DFT results

At the DFT-r2SCAN level, Au5Mo (space group P-62m) (-1% biaxial strain parallel to (0001)) shows a total magnetic moment per atom of 0.17 Bohr magnetons per atom.
According to MACE-MPA-0 (machine-learned potential), SrNi2Ga2 (space group Fddd) has a lowest optical phonon frequency at Γ (imaginary shown as negative) of 53.62 cm^-1.
According to PET-OMat-S (machine-learned potential), NiYb2BaO5 (space group Immm) has a mean atomic volume of 13.5 Å3/atom. Experimentally, it has a volume of 13.11 Å³/atom (diffraction).
At the PET-OMat-S (machine-learned potential) level, AgGdS2 (space group I41md) shows a lowest optical phonon frequency at Γ (imaginary shown as negative) of -31.15 cm^-1.
According to DFT (LDA), Ni2Nb5 (space group I4/mmm) has an average DOS within approximately ±0.2 eV of the Fermi level of 1.042 states/eV per atom.
According to DFT (LDA), AgLiCs2Br2Cl2 (space group Pmm2) (remark: doubtful: it includes the strain energy of another functional's geometry) has an E_f of -1.66 eV/atom.
According to DFT-r2SCAN, AlZn2PN4 (space group I-4) has a m_e* of 0.35 m0.
At the DFT-PBEsol level, In4NAsSb2 (space group P3m1) shows a mean atomic volume of 27.8 Å3/atom.
At the DFT-PBEsol level, NiPd2Si2 (space group P3m1) shows a mean atomic volume of 15.1 Å3/atom.
At the SevenNet-l3i5 (machine-learned potential) level, Ti4Nb3Ge4 (space group Immm) (remark: without LO-TO splitting) shows a maximum zone-center phonon frequency (no LO-TO splitting) of 310 cm^-1.
At the DFT-HSE06 level, Ga5Al3N5As3 (space group Pm) shows an average DOS within approximately ±0.4 eV of the Fermi level of 0.077 states/eV per atom.
At the PBEsol+DMFT level, AlMn8 (space group I4/mmm) shows a maximum long-time d-shell magnetic moment in the paramagnetic phase of 1.380 μB, a maximum equal-time d-shell moment of 2.366 μB and a quasiparticle mass renormalisation of 2.431.